Simulation summary

When bulk Na4Se4Sn (tetragonal) is measured, the band gap is 2.17 eV (single crystal). When a (0 0 1)-oriented surface of Na4Se4Sn (P-42_1c) (thickness t = 10.9 Å) is calculated with HSE06, the calculated band gap is 2.62 eV.

When Sc2AsSe (R-3m) is calculated with HSE06, the calculated band gap is 0.00 eV.

We ran r2SCAN+SOC on a (10-10)-oriented surface of Al3Cu2PtZr3 (P-62m) (thickness t = 11.4 Å) and found that its calculated band gap is 0.00 eV.

We ran HSE06 on the (100) surface of HfGeO4 (P4/nbm) (5.1 Å film) and found that its calculated band gap is 5.24 eV.

When Ti2MnIn (P4/mmm) is calculated with r2SCAN+rVV10, the calculated band gap is 0.00 eV.

We ran HSE03 on a (1 0 0)-oriented surface of AlPd2Sr (Pmmn) (thickness t = 8.6 Å) and found that its calculated band gap is 0.00 eV.

When ZnGeAs2 (I-42d) is measured, the band gap is 1.15 eV (chalcopyrite, at Γ). When chalcopyrite zinc germanium arsenide is calculated with HSEsol, the calculated band gap is 1.12 eV.

We ran HISS on a (0 1 0)-oriented surface of Br3CsK2 (Immm) (thickness t = 10.3 Å) and found that its calculated band gap is 5.85 eV.

We ran TASK on the (100) surface of Tl5BiSe4 (C2/m) (8.4 Å film) and found that its calculated band gap is 1.86 eV.

When a (11-20)-oriented film of Ba2GePd (~9 Å thick, indexed on the ordered crystal's axes, outermost Pd replaced by Ni) is calculated with PBEsol, the calculated band gap is 0.00 eV.

When a (1 0 0)-oriented surface of Mo8NbW2 (C2/m) (thickness t = 5.6 Å) is calculated with HSE06, the calculated band gap is 0.00 eV.

We ran r²SCAN on CdMg2Te4Zn (Pmm2) and found that its calculated band gap is 2.02 eV.

When a (1 1 0)-oriented surface of AgScZn2 (Fm-3m) (thickness t = 13.5 Å) is calculated with LDA, the calculated band gap is 0.00 eV.

When a (10-10)-oriented surface of Ca3In3PdSn2 (P-62m) (thickness t = 19.6 Å) is calculated with HSE06, the calculated band gap is 0.00 eV.

We ran optB88-vdW on CoPt6Rh2Sc3 (C2/m) and found that its calculated band gap is 0.00 eV.

We ran HSE06 on the (11-20) surface of B2NP (R3m) (7.3 Å film) and found that its calculated band gap is 1.26 eV.

We ran HSE06 on Mg2GaGe (P21/m) and found that its calculated band gap is 0.00 eV.

When a (11-20)-oriented film of Ga2Ir2MgSc (thickness ~9 Å, In replacing the outermost Ga atoms) is calculated with PBEsol, the calculated band gap is 0.00 eV.

We ran HSE06+D3 on Bi2SSe2 (C2/m) and found that its calculated band gap is 0.90 eV.

When the (100) surface of PuOBr (P4/nmm) (8.1 Å film) is calculated with HSEsol (remark: doubtful), the calculated band gap is 2.66 eV.

When SbH4Br (P4/nmm) is calculated with HSE06+D3, the calculated band gap is 4.40 eV.

When a (1 0 1)-oriented surface of GaPt5Zn4 (P4/mmm) (thickness t = 8.4 Å) is calculated with MGGAC, the calculated band gap is 0.00 eV.

When Pb4CdTe2Se3 (Cm) is calculated with HSE06, the calculated band gap is 0.97 eV.

Experiment gives BAs (cubic, F-43m) a band gap of 2.1 eV (single crystal, (110) face, approximate, interior of cleaved surface, p-type, possible tip-induced band bending, scanning tunnelling spectroscopy). We ran HSE06@PBE on the (110) surface of cubic BAs (F-43m) (22.0 Å film) and found that its calculated band gap is 1.04 eV.

Measurements on bulk GeP (C2/m) find a band gap of 0.9 eV. We ran BEEF-vdW on a (1 1 0)-oriented surface of tetragonal germanium phosphide (I4mm) (thickness t = 12.5 Å) and found that its calculated band gap is 0.00 eV.

We ran PBEsol on B4FeW3 (Pc) and found that its calculated band gap is 0.00 eV.

When a (10-10)-oriented surface of Al4Co2NiRh (R-3m) (thickness t = 4.7 Å) is calculated with HSE06, the calculated band gap is 0.00 eV.

We ran HSE06 on AlGaInTe4 (I-4) and found that its calculated band gap is 0.00 eV.

We ran PBEsol+DMFT on a sheet of MnTe2 (P-3m1) (2 layers) and found that its calculated band gap is 0.00 eV.

We ran HSE06 on PtIn4 (P4/nbm) and found that its calculated band gap is 0.00 eV.

When As7Ga8N (R3) is calculated with r2SCAN0 (remark: doubtful: the run may have ended in a false, metastable or unconverged electronic or spin state), the calculated band gap is 0.59 eV.

We ran HSE06 on a (1 1 0)-oriented surface of Nb3Ti4 (I4/mmm) (thickness t = 11.5 Å) and found that its calculated band gap is 0.00 eV.